Formula  Symmetry  Case  expt.  Functional  Remark  Result
trigonal Co5Ir2Pt3  P3m1  -  -  DFT (r2SCAN)  -  density of states within about 0.2 eV of the Fermi level 0.858 states/eV per atom; spin polarisation near the Fermi level -36.85 %; largest spin moment on one atom 2.135 μB
ReO3-type ScF3  -  -3% uniaxial deformation along [110]  unstrained ScF3 (Pm-3m): density 2.5 g/cm³  DFT (PBEsol)  -  density 2.612 g/cm³; mean distance to the nearest neighbour 2.009 Å; shortest distance from Sc to its first shell of neighbours 2.007 Å; longest distance from Sc to its first shell of neighbours 2.014 Å; mean transverse strain 1.171 %
monoclinic Pt2Co2Rh  C2/m  -  -  MACE-MPA-0 (machine-learned potential)  without LO-TO splitting  highest zone-center phonon 201 cm-1
rhombohedral BaGeO3  R-3m  cell parameters taken from BaSiO3  unstrained BaGeO3 (hexagonal): refractive index 1.726 (at 589 nm, greatest principal value)  HSE06+BSE  -  refractive index at 589 nm with excitons 1.988
C7H9NO2S  P1  -  volume 10.14 Å³/atom (295 K, diffraction)  rVV10  doubtful: the cell isn't fully relaxed  volume 9.5 Å³/atom
chalcopyrite InCuTe2  -  -  volume 29.33 Å³/atom (diffraction)  DFT (r2SCAN)  -  volume 30.3 Å³/atom
CaH2  Fm-3m  +0.5% biaxial strain in the (001) plane  -  DFT (PBEsol)  -  energy relative to the unstrained cell 0.131 meV/atom; mean in-plane stress, positive in tension 0.523 GPa
In2AlS4  I-4  -  -  PBEsol+SOC  -  density of states within about 0.2 eV of the Fermi level 0.336 states/eV per atom
cubic SnCuNi2  F-43m  -  -  DFT (PBEsol)  -  formation energy -0.07 eV/atom
NpSe  Pm-3m  -  NpSe (Fm-3m): ordered moment 1.3 μB (for Np)  MS1  -  density of states within about 0.2 eV of the Fermi level 2.602 states/eV per atom; mean Fermi velocity 1.075 10⁵ m/s; spin polarisation near the Fermi level 95.31 %; largest spin moment on one atom 4.486 μB
cubic Zn4PdU  F-43m  -  -  vdW-DF-cx  -  density of states within about 0.2 eV of the Fermi level 1.489 states/eV per atom; spin polarisation near the Fermi level 58.47 %; largest spin moment on one atom 2.505 μB
rhombohedral Al2NiRu4Ti  R-3m  -  -  SevenNet-l3i5 (machine-learned potential)  -  lowest optical phonon at the zone centre (negative if imaginary) 107.3 cm⁻¹
tetragonal Ni2TaHg  P4/mmm  -  -  DFT (PBEsol)  -  elastic Debye temperature 276.6 K
tetragonal Cu2AgFe  I-4m2  -  -  HSEsol  -  theoretical band gap 0.00 eV
tetragonal Mg3BN3  P4/mmm  +1.5% [001] uniaxial strain, lateral dimensions fixed  -  vdW-DF2  -  energy relative to the unstrained cell 1.944 meV/atom; uniaxial stress, positive in tension 3.617 GPa
Ba3SiAlSn2  Imm2  -  -  vdW-DF-cx  doubtful: it includes the strain energy of another functional's geometry  formation energy -0.59 eV/atom